r²SCAN predicts that cubic ordered Ga$_{0.875}$Al$_{0.125}$Sb [F$\bar{4}$3m, #216] has a formation enthalpy of -0.2 eV atom⁻¹.

r²SCAN gives a (120)-oriented surface of orthorhombic EuRuB$_4$ [Pbam, #55] a specific surface energy of 2.3 J m⁻².

r²SCAN gives orthorhombic K$_2$CuP [Cmcm, #63] a BTE-calculated LTC along the a axis at 300 K using r2SCAN of 1.72 W m⁻¹ K⁻¹, a κ$_{lat}$,b (300 K, BTE, r2SCAN) of 1.52 W m⁻¹ K⁻¹, a κ$_{ph}$ ∥ c (300 K, BTE, r2SCAN) of 2.00 W m⁻¹ K⁻¹, a phonon MFP at 50% of cumulative κ$_L$ at 300 K from the Boltzmann transport equation with r2SCAN of 9.8 nm, an average lattice thermal conductivity κ$_L$ at 300 K without isotope scattering (Boltzmann transport equation, r2SCAN) of 1.76 W m⁻¹ K⁻¹ and a proportion of heat-carrying phonon scattering due to four-phonon interactions in an r2SCAN BTE calculation at 300 K of 15.8 %.

r²SCAN predicts that YB4 [P4/mbm] has a bulk modulus K of 184 GPa. Experiment gives it a bulk modulus of 185 GPa (powder, high-pressure X-ray diffraction).

r2SCAN+rVV10 gives orthorhombic Y$_6$SbP$_4$ [Cmcm, #63] a volumetric mass density of 4.76 g cm⁻³, an E$_{hull}$ (compound itself excluded from the hull) of -2 meV atom⁻¹, an E$_{coh}$ of 5.58 eV atom⁻¹ and a density of states at the Fermi energy of 0.37 per eV per atom.

optB86b-vdW gives orthorhombic Y$_3$Mg$_2$Ru [Cmmm, #65] a theoretical band gap of 0.0 eV.

r2SCAN, for the best-conducting or the mean polarisation gives hexagonal YHf$_2$B$_6$ [P6/mmm, #191] (remark: above a zero of ε1 at 1.26 eV that is too damped to count) a lowest plasmon resonance energy (max-conductivity or avg. polarization) of 20.58 eV.

phonons alone in PBEsol, at 300 K gives DyCd2 [P6/mmm] an electron mean free path λ (300 K) of 5.5 nm.